Computed values

When wurtzite aluminum arsenide is calculated with GW (G0W0 from PBE), the computed smallest direct gap is 2.589 eV. When AlAs (F-43m) is measured, the smallest direct gap is 3.02 eV (300 K).
We ran HSEsol on LaNiO3 [R-3c, no. 167] and found that its computed band gap is 0.0 eV. As measured, LaNiO3 (R-3c) has a band gap of 0 eV (a metal, no gap).
We ran Tersoff (force field) on SiGe [Pmc21, no. 26] and found that its volume is 21 Å³ per atom.
When ZrTiCo2Sb2 [P-4m2] is calculated with LDA, the lowest optical phonon at the zone centre (negative if imaginary) is 109.4 cm⁻¹.
When Ag4CuInSn2 [Pm] (-2% biaxial strain in the (010) plane) is calculated with r2SCAN (remark: doubtful), the energy relative to the unstrained cell is 4.496 meV/atom.
We ran r2SCAN on Ti2SiGe [C2/m, no. 12] and found that its volume is 15 Å³ per atom.
When Cr2HfZrN4 [Cmmm, no. 65] (under biaxial strain of -4.5% in the (001) plane) is calculated with LDA, the density of states within about 0.2 eV of the Fermi level is 0.392 states/eV per atom, the spin polarisation near the Fermi level is 13.21 % and the largest spin moment on one atom is 2.333 μB.
We ran PBE on AuCuPb4Sn4 [C2, no. 5] (under biaxial strain of +1% in the (001) plane) and found that its computed band gap is 0.0 eV.
When W3MoS8 [Imm2] (+1% biaxial strain in the (010) plane) is calculated with r2SCAN (remark: doubtful), the mean electron effective mass is 0.56 electron masses.
When AlB3N4 [P-6m2, no. 187] is calculated with r2SCAN+rVV10, the mean electron effective mass is 0.89 electron masses.
We ran mBJ on w-BN [P63mc] and found that its computed smallest direct gap is 9.672 eV. As measured, BN (hexagonal (h-BN), P63/mmc) has a smallest direct gap of 6.4 eV (film, 300 K, photocurrent spectroscopy).
When TiRhAl2 [R-3m, no. 166] is calculated with PET-OMat-S (machine-learned potential), the bulk modulus is 117 GPa.
We ran r2SCAN on 211 MAX phase vanadium aluminum carbide (under uniaxial strain of +3% in the [0001] direction) and found that its density of states within about 0.2 eV of the Fermi level is 0.545 states/eV per atom, its energy relative to the unstrained cell is 9.650 meV/atom and its uniaxial stress, positive in tension is 8.662 GPa.
When Sn3CSi [R3m, no. 160] is calculated with PET-MAD-S 1.6 (machine-learned potential), the formation energy is 0.6 eV per atom.
When Nb2TiVO8 [Cm, no. 8] (under biaxial strain of -2.4% in the (001) plane) is calculated with PBEsol, the net magnetic moment is 0.2 μB per atom.
When ScAlIn2O6 [R3, no. 146] (under biaxial strain of +2.4% in the (10-10) plane, other dimensions fixed) is calculated with B3LYP, the computed band gap is 4.3 eV.